Calculated properties

Zn2SnSiSb4 in I-4 by HSE06 -> calculated E$_{gap}$ 0.86 eV
monoclinic C$_{13}$H$_{11}$Br$_2$N$_2$Sb in Cm, (001) biaxial strain, ε = +1% by r2SCAN -> unit-cell edge length a 8.094 Å, b lattice parameter 16.75 Å, c-axis lattice parameter 5.682 Å, crystal density 2.072 g/cm^3, average nearest-neighbor distance 1.290 Å, minimum first-shell coordination distance d$_{min}$ of N 1.327 Å [lab value: C13H11Br2N2Sb (Cm): a = 7.781, b = 16.546, c = 5.573 Å (single crystal, 120 K, single-crystal X-ray diffraction, on the paper's own axes)]
La4SnSbTe2 in P2/m by HSE06 -> lowest q = 0 optical phonon frequency ν$_{opt}$ (minus sign if imaginary) 58.49 cm⁻¹
tetragonal Mn-Sn compound Mn$_7$Sn in I4/mmm by r2SCAN (remark: not the ground state; doubtful) -> density of states within about 0.2 eV of the Fermi energy 0.802 states/eV per atom, spin polarisation of the electronic states near the Fermi level -29.77 %, modulus of rigidity (Hill average) 47.01 GPa, modulus of elasticity (Hill average) 114.0 GPa, elastic tensor component C$_{11}$ 108.7 GPa, elastic tensor component C$_{12}$ 27.94 GPa
rhombohedral CaZnSeTe in R3m by HSE06 -> ΔH$_f$ -1.05 eV per atom
tetragonal CuAl$_2$AsSe$_2$ in I$\bar{4}$m2, same cell size and shape as CuAl$_2$PSe$_2$ by PBEsol -> m$_e$* 0.18 m₀
orthorhombic barium lead zirconium oxide (BaPbZr$_2$O$_6$) in Amm2 by PBEsol (remark: without LO-TO splitting) -> highest optical phonon frequency at Γ 765 cm⁻¹
tetragonal Ir-Ni-Ga compound Ir$_4$Ni$_3$Ga in I4/mmm by MACE-MPA-0 (machine-learned potential) -> bulk modulus B 266 GPa
rhombohedral magnesium silver manganese oxide (MgAg$_2$Mn$_2$O$_6$) in R$\bar{3}$ by rSCAN -> max. atomic spin moment m$_s$ 2.881 μ_B
tetragonal Fe-Pt-Al compound Fe$_2$PtAl$_3$ in P4/mmm by PBEsol -> elastic tensor component C$_{13}$ 148.1 GPa, elastic tensor component C$_{33}$ 314.8 GPa, elastic tensor component C$_{44}$ 127.1 GPa, max. atomic spin moment m$_s$ 0.288 μ_B, ν$_{VRH}$ 0.311
rhombohedral gallium aluminum arsenide (GaAl$_3$As$_4$) in R3m, (0001) biaxial strain, ε = -3% by HSEsol -> calculated minimum direct energy gap 2.273 eV [lab value: unstrained Ga0.25Al0.75As (alloy, F-43m): smallest direct gap = 2.42 eV (300 K, Schottky barrier photoresponse)]
monoclinic barium strontium tungsten oxide (Ba$_2$SrWO$_6$) in C2/m, (010) biaxial strain, ε = +1.5% by r2SCAN -> strain energy 4.001 meV atom⁻¹, average in-plane stress (tensile positive) 2.824 GPa